Volume: calculated and measured

Te2I (Pnma). Calculations give 37.07 Å³/atom with r2SCAN+rVV10. Experiment gives 35.98 Å³/atom (diffraction).

C6H9N2O5P (Cc). Calculations give 9.41 Å³/atom with r2SCAN+rVV10. Measurements give 9.93 Å³/atom (293 K, diffraction).

Li2MoO3(TeO3) (P21/c). Calculations give 11.81 Å³/atom with HSEsol, 12.72 Å³/atom with GGA-PBE, 12.24 Å³/atom with HSE, 12.01 Å³/atom with GGA-PBEsol, 11.99 Å³/atom with r2SCAN0, 12.22 Å³/atom with r²SCAN, 11.37 Å³/atom with LDA and 13.55 Å³/atom with RPBE. Measurements give 12.17 Å³/atom (293 K, diffraction).

Pb2B5O9I (Pnn2). Calculations give 13.09 Å³/atom with r²SCAN. Experiment gives 12.98 Å³/atom (293 K, diffraction).

KNa2BO3 (Pmmn). Calculations give 13.9 Å³/atom with GGA-PBE and 13.24 Å³/atom with r²SCAN. Experiment gives 13.45 Å³/atom (diffraction).

Li17Ag3Sn6 (P31m). Calculations give 18.33 Å³/atom with r²SCAN and 18.07 Å³/atom with r2SCAN+rVV10. In the lab it is 18.43 Å³/atom (223 K, diffraction).

LaN (Fm-3m). Calculations give 18.88 Å³/atom with optB88-vdW, 17.74 Å³/atom with LDA and 18.24 Å³/atom with PET-OMat-S+D3(BJ) (machine-learned potential). Measurements give 18.62 Å³/atom (diffraction), 18.50 Å³/atom (diffraction) and 18.30 Å³/atom (diffraction).

C7H13ClN2O5 (P21/c). Calculations give 8.99 Å³/atom with rVV10. In the lab it is 9.60 Å³/atom (293 K, diffraction).

BaYb2Si3O10 (P21/m). Calculations give 13.27 Å³/atom with r²SCAN. Measurements give 13.26 Å³/atom (diffraction).

C4H6O2N4 (Cmcm). Calculations give 8.54 Å³/atom with r2SCAN+rVV10. Measurements give 9.20 Å³/atom (299 K, diffraction).

ThNi5 (P6/mmm). Calculations give 13.94 Å³/atom with PET-OMat-S (machine-learned potential), 13.47 Å³/atom with GGA-PBEsol, 14.08 Å³/atom with MACE-MPA-0 (machine-learned potential), 13.72 Å³/atom with r²SCAN and 14.11 Å³/atom with GGA-PBE. In the lab it is 13.96 Å³/atom (diffraction).

kaolinite (Al2Si2O5(OH)4). Calculations give 9.577 Å³/atom with HSE06+D3, 9.74 Å³/atom with the RPA on the volume (on r2SCAN's orbitals), 9.487 Å³/atom with r2SCAN+D3(BJ), 9.512 Å³/atom with PET-MAD-S 1.6+D3(BJ) (machine-learned potential), 9.55 Å³/atom with r2SCAN+D4, 9.731 Å³/atom with rev-vdW-DF2 and 9.53 Å³/atom with r2SCAN+rVV10. Experiment gives 9.67 Å³/atom (2 K, diffraction).